[LAK] TiSiO4 in F-43m (remark: doubtful: the cell's symmetry or starting geometry may have kept it from a lower structure): average volume per atom = 20.7 A^3/atom
[PET-OMAD-S (machine-learned potential)] CoAl in R-3m: isotropic aggregate V_P = 7.237 km s⁻¹, transverse acoustic velocity v_T in polycrystalline form = 4.244 km s⁻¹, Debye characteristic temperature from elastic data = 625.3 K; vs measured: CoAl (Pm-3m): Debye temperature 630 K (calorimetric, adiabatic low-temperature calorimetry)
[PBEsol] LaZn in Pm-3m (remark: without LO-TO splitting): ω_max(Γ) = 124 cm⁻¹
[PBEsol] K4TeSe in P4/mmm: calculated band gap = 2.02 eV
[LDA] CaCd2P2 in P-3m1: conduction-band effective mass = 0.12 m0
[r²SCAN] Ti3CdC in Pm-3m: average volume per atom = 15.1 A^3/atom
[HSEsol] 3C-SiC: calculated minimum direct band gap = 5.706 eV; vs measured: smallest direct gap 6.0 eV (cubic, 300 K)
[PET-OMAD-S (machine-learned potential)] Ti2Ag in I4/mmm (remark: without LO-TO splitting): ω_max(Γ) = 284 cm⁻¹
[PBE] Na4BrCl3 in Pm-3m (remark: doubtful: it includes the strain energy of another functional's geometry): ΔH_mix relative to NaCl (Fm-3m) and NaBr (Fm-3m) = 9.436 meV/atom
[LDA] CdInGaTe4 in I-4: average volume per atom = 31.2 A^3/atom
[PBEsol+SOC] Fe in Fm-3m (remark: doubtful): electronic density of states near the Fermi level (within about 0.2 eV) = 1.600 states/eV per atom, Fermi-surface average of v_F = 3.749 10⁵ m/s
[PBEsol] Sr4H4BrCl3 in I4mm: hole effective mass (harmonic mean over directions) = 0.858 m0, G_Hill = 24.50 GPa, polycrystalline Young's modulus (Hill) = 61.55 GPa, highest Gamma-point phonon wavenumber of the calculated cell = 948.1 cm⁻¹, ΔH_mix relative to SrHCl (P4/nmm) and SrHBr (P4/nmm) = 5.623 meV/atom, Poisson's ratio ν_H in the Hill approximation = 0.256